According to rigid-ion Morse (force field), Mg2SiO4 (Fddd) has a cell volume per atom of 11 Å³ per atom. In the lab, Mg2SiO4 (Pnma) shows a volume of 10.34 Å³/atom (296 K, diffraction).